Computed values

compound	symmetry	case	functional	remark	result	experiment
AlTi₂N	No. 194	+2% uniaxial deformation along [11̄00], cell otherwise fixed	TPSS	-	density of electronic states g(E) within roughly 0.2 eV on either side of the Fermi level 0.476 states/eV per atom	-
CuGeNO	Pmmn	-	mTASK	doubtful	direction-averaged hole mass mh (harmonic mean) 1.668 m0	-
In₂CuAg₃	No. 6	shear strain of +1.5% between the [001] and [010] directions	LDA	-	calculated band gap 0.00 eV	-
ZrInAl2	I-4m2	-	PBEsol	-	wavenumber of the lowest-lying optical phonon at the Brillouin zone centre (negative if imaginary) 131.8 cm^-1; basal-plane resistivity due to electron-phonon scattering at 300 K 10.99 μΩ cm; phonon-induced electrical resistivity in the c direction at 300 K 11.78 μΩ cm; λ 0.196; conduction-electron mean free path at 300 K 15.77 nm	-
Ba₈P₄SO	No. 12	-	r²SCAN+D3(BJ)-ATM	doubtful: the cell and its end members may not have kept one structure	formation energy referenced to the Cmce phases of Ba₄P₂O and Ba₄P₂S 6.053 meV atom⁻¹	-
Y₂MgO₄	No. 63	-	r²SCANh+SOC	-	calculated band gap 4.69 eV	-
BaCaBO3F	P-6	-	PBEsol	-	θD^el 375.2 K	-
SnCu₂Ba	No. 166	in the unit cell of BaAu₂Sn	r2SCAN	-	ρ0λ along c 68.91 10⁻¹⁶ Ω m²	-
Al₄YSr	No. 216	+1% biaxial strain parallel to (110)	OFR2	-	density of electronic states g(E) within roughly 0.2 eV on either side of the Fermi level 0.570 states/eV per atom; strain-induced change in total energy 1.635 meV atom⁻¹; ⟨σ∥⟩ (tension positive) 1.405 GPa	-
Pt₉NiMn₂	No. 164	-	HSE06	-	density of electronic states g(E) within roughly 0.4 eV on either side of the Fermi level 0.585 states/eV per atom; near-EF spin polarization -6.31 %; maximum local spin moment 4.353 Bohr magnetons	-
InGaAl4N2As4	Cm	-	AM05	doubtful: it includes the strain energy of another functional's geometry	formation energy referenced to the P3m1 phases of InAl₂NAs₂ and GaAl₂NAs₂ -4.908 meV atom⁻¹	-
rhombohedral P	-	-	PET-OMAD-S (machine-learned potential)	-	C44 93.81 GPa; Voigt-Reuss-Hill Poisson ratio ν_VRH 0.105; aggregate compressional wave velocity VP 7.071 km/s; polycrystalline transverse sound velocity 4.698 km/s; θD^el 621.2 K	P (Cmce): Debye temperature = 306 K (single crystal, calorimetric, relaxation calorimetry); P (white, I-43m): Poisson's ratio = 0.335
ordered In₀.₄Al₀.₆P₀.₆Sb₀.₄	No. 160	-	PBEsol	-	ΔEf -0.22 eV per atom	-
ZnMnY₂C	No. 123	-	PET-OMat-S (machine-learned potential)	-	highest Γ-point phonon frequency of the simulation cell 687.1 cm^-1	-
LaCN₂Br	No. 11	-	HSE06	-	calculated smallest direct gap 4.736 eV	-
Rh₅W₃	No. 38	-	LDA	-	density of electronic states g(E) within roughly 0.4 eV on either side of the Fermi level 0.765 states/eV per atom	-